Calculated properties

As measured, YNbO4 (C2/c) has a volume of 12.36 Å³/atom (diffraction). Within GGA-PBEsol, fergusonite YNbO4 (C2/c) is found to have a volume of 12.1 Å3/atom.
Ge3Sn (P-6m2) was studied in r²SCAN (remark: without LO-TO splitting), where its highest-frequency Γ mode without LO–TO splitting equals 276 cm⁻¹.